At the MACE-MPA-0 (machine-learned potential) level, Ta2NbN3 (space group Imm2) shows a mean atomic volume of 11.4 Å^3/atom. At the DFT (PBEsol) level, zinc-blende SiGe (space group F-43m) shows a mean atomic volume of 21.4 Å^3/atom. According to DFT (PBE), ordered Al0.25In0.75Sb (space group P-43m) has a mean atomic volume of 34.8 Å^3/atom. At the DFT (LDA) level, K2AgInBr6 (space group Fm-3m) shows a mean atomic volume of 30.6 Å^3/atom. At the DFT (PBE) level, Al2NP (space group P3m1) shows a mean atomic volume of 15.3 Å^3/atom. At the DFT (PBE) level, CuAlTi2O6 (space group R3) shows a mean atomic volume of 10.1 Å^3/atom. According to Stillinger-Weber (force field), CdZn2SSe2 (space group Cm) has a mean atomic volume of 23.4 Å^3/atom. At the PW91 level, ordered Ga1.5Al0.5O3 (space group R3) shows a mean atomic volume of 9.8 Å^3/atom. Experiment gives CuNbO3 (C2/m) a volume of 13.54 Å³/atom (diffraction). At the DFT (PBE) level, CuNbO3 (space group R-3c) shows a mean atomic volume of 11.3 Å^3/atom. According to DFT (PBE), BaSrOI2 (space group Ima2) has a mean atomic volume of 35.4 Å^3/atom. According to PET-OMAD-S (machine-learned potential), ordered Ga0.5Al0.5P0.75As0.25 (space group Amm2) has a mean atomic volume of 20.9 Å^3/atom. At the SCAN level, TaNb4VN6 (space group P-6) shows a mean atomic volume of 11.0 Å^3/atom. As measured, CrO2 (P42/mnm) has a volume of 9.50 Å³/atom (diffraction). According to WC, rutile-type CrO2 has a mean atomic volume of 9.3 Å^3/atom. At the DFT (LDA) level, Au2CoSn (space group P4mm) shows a mean atomic volume of 16.2 Å^3/atom. At the rev-vdW-DF2 level, Fe2PCl (space group P4mm) (remark: doubtful) shows a mean atomic volume of 16.1 Å^3/atom. Experiment gives NaSbO3 (Pnma) a volume of 11.21 Å³/atom (diffraction). According to DFT (r2SCAN), perovskite NaSbO3 has a mean atomic volume of 11.3 Å^3/atom. At the DFT (r2SCAN) level, Lu4Se3S (space group Pm-3m) shows a mean atomic volume of 21.4 Å^3/atom. At the SevenNet-0 (machine-learned potential) level, ordered LiMg0.5Zn0.25Cd0.25Ag2 (space group P2/m) shows a mean atomic volume of 17.3 Å^3/atom. At the EAM (force field) level, Fe3Pt6Ni2Ag (space group C2/m) shows a mean atomic volume of 13.2 Å^3/atom. According to DFT (r2SCAN), Nb6Si2CN3 (space group Amm2) has a mean atomic volume of 13.1 Å^3/atom. According to DFT (PBEsol), Hg5SSe4 (space group R3m) has a mean atomic volume of 28.3 Å^3/atom. At the DFT (PBEsol) level, Sc2AlN3 (space group C2/m) shows a mean atomic volume of 10.3 Å^3/atom. At the PET-MAD-S 1.6+D3(BJ) (machine-learned potential) level, ordered SnS0.5Se1.5 (space group Pc) shows a mean atomic volume of 25.3 Å^3/atom. At the DFT (PBEsol) level, W2Mo5 (space group C2/m) shows a mean atomic volume of 15.4 Å^3/atom. At the DFT (PBEsol) level, ordered Ba0.5Sr0.5ZrO3 (space group P4/mmm) shows a mean atomic volume of 14.4 Å^3/atom. At the DFT (PBEsol) level, NaAgTiWO6 (space group R3) shows a mean atomic volume of 11.3 Å^3/atom. At the DFT (PBEsol) level, YGaAl2N4 (space group C2/m) shows a mean atomic volume of 10.2 Å^3/atom. According to PET-OMat-S (machine-learned potential), ordered Sn0.125Si0.375Ge0.5 (space group P-43m) has a mean atomic volume of 23.7 Å^3/atom. At the PET-OMat-S (machine-learned potential) level, Pt3IrSi4 (space group Cm) shows a mean atomic volume of 15.1 Å^3/atom. At the rev-vdW-DF2 level, GeBiSbSe4 (space group R3m) shows a mean atomic volume of 26.6 Å^3/atom. According to PET-OMat-S+D3(BJ) (machine-learned potential), HfZrS6 (space group Pm) has a mean atomic volume of 20.0 Å^3/atom. According to PET-OMAD-S (machine-learned potential), ScGaO3 (space group R3c) has a mean atomic volume of 10.6 Å^3/atom.